First-principles data

PBEsol gives Pt3AgCd2 [P4/mmm] (remark: without LO-TO splitting) a highest zone-center phonon frequency of 186 cm-1.
SevenNet-0 (machine-learned potential) predicts that Pb2Cd3SeTe4 [Immm] has a lowest optical phonon at the zone centre (negative if imaginary) of -46.40 cm⁻¹.
r2SCAN+rVV10 gives C6Cl4Se6Ru2 [C2/m] (2 GPa) a volume of 24.1 Å³/atom.
r2SCAN predicts that ordered Sn0.5Ge0.125Si0.375 [P3m1] (1 GPa) has a change in volume of -1.802 %.
MACE-MPA-0 (machine-learned potential) gives TiMoAs [P-62m] an elastic constant C44 of 88.65 GPa, a Poisson's ratio (Hill average) of 0.324, a longitudinal speed of sound in a polycrystal of 6.219 km/s, a transverse speed of sound in a polycrystal of 3.176 km/s and an elastic Debye temperature of 425.5 K.
N12-SX predicts that the lead tin telluride PbSnTe2 [P4/mmm] (under biaxial strain of -1.5% in the (001) plane) has a calculated band gap of 0.29 eV.
LDA gives NbI5 [P-1] (at 6 GPa) (remark: doubtful: the gap is so narrow that the bands may be inverted) a hole mass (harmonic mean over directions) of 0.328 m_e.
PET-OMAD-S (machine-learned potential) predicts that PtTi intermetallic [P4/mmm] has an energy relative to the P213 structure of -83.99 meV/atom.
AM05 predicts that Au4Ga3Bi3 intermetallic [P3m1] (at the lattice parameters of Au4Ga3Sb3) has a density of states within about 0.2 eV of the Fermi level of 0.356 states/eV per atom.
TASK gives the ruthenium oxide RuO4 [C2/c] (remark: doubtful) a hole mass (harmonic mean over directions) of 5.045 m_e.
PBEsol gives RhAgCu2 intermetallic [Pmm2] a volume of 13.3 Å³/atom.
r2SCAN predicts that the gold indium gallium selenide AuInGa4Se8 [P-42m] has a hole mass (harmonic mean over directions) of 0.840 m_e.
HSE06 predicts that ordered Mg0.5Zn0.5S [Pmc21] (ε_[010] = -2.4%, uniaxial) has a mean electron effective mass of 0.24 m_e.
MACE-MPA-0 (machine-learned potential) predicts that Al5NAs2Sb2 [R3m] has a formation energy of -0.23 eV/atom.
HISS gives the strontium magnesium nickel fluoride SrMg2NiF8 [P2/m] a net magnetic moment of 0.17 μB/atom.
MS1 predicts that MgPd2Ag [P4/mmm] (remark: doubtful: it relaxed to a cell whose proportions differ from the given one's by over 8%) has a volume of 15.6 Å³/atom.
GW (G₀W₀@r2SCAN) gives Sr2HgAsSb [Cmc21] (+1% biaxial strain in the (001) plane, other dimensions held) a calculated smallest direct gap of 0.384 eV.
In the lab, Bi2GeO5 (Cmc21) shows a = 15.667, b = 5.493, c = 5.376 Å (diffraction, on the paper's own axes). r2SCAN predicts that Bi2GeO5 [Cmc21] (under biaxial strain of -1.5% in the (001) plane) has a lattice constant a of 15.50 Å, a lattice constant b of 5.439 Å, a lattice constant c of 5.444 Å, a density of 8.260 g/cm³, a mean distance to the nearest neighbour of 1.961 Å and a shortest distance from Ge to its first shell of neighbours of 1.727 Å.
Experiment gives C8H6O4 (P-1) at ambient pressure a volume of 9.85 Å³/atom (298 K, diffraction). r2SCAN+rVV10 predicts that C8H6O4 [P-1] (at 1 GPa) has a volume of 8.6 Å³/atom.
PBEsol gives ordered Mo0.125W0.875 [P4/mmm] a volume of 15.7 Å³/atom.
HSE06 gives MnCu14Al [P4/mmm] a density of states within about 0.4 eV of the Fermi level of 0.231 states/eV per atom, a spin polarisation near the Fermi level of -2.35 % and a largest spin moment on one atom of 4.394 μB.
r2SCAN predicts that the yttrium palladium selenide YPd5Se [P4/mmm] (ε_[001] = +3%, uniaxial) has a lattice constant a of 4.078 Å, a lattice constant c of 7.355 Å, a density of 9.504 g/cm³, a mean distance to the nearest neighbour of 2.669 Å, a shortest distance from Pd to its first shell of neighbours of 2.584 Å and a longest distance from Pd to its first shell of neighbours of 2.920 Å.
r2SCAN predicts that Hf6GeAs2 [P-6] has a density of 12.51 g/cm³ and a mean distance to the nearest neighbour of 2.751 Å.
PBEsol predicts that BaPbSe3 [I4/mcm] has a calculated band gap of 0.00 eV.